Computed values

rhombohedral iridium(III) fluoride (IrF3) (R-3c) by rMS-RPBEl (remark: doubtful: it includes the strain energy of another functional's geometry) -> formation energy -0.96 eV per atom; vs expt.: formation enthalpy = -1013 kJ/mol for Ir2F6 (0 K)
Sr2IrGaO6 (C2/m) by MACE-MPA-0 (machine-learned potential) -> formation energy -2.05 eV per atom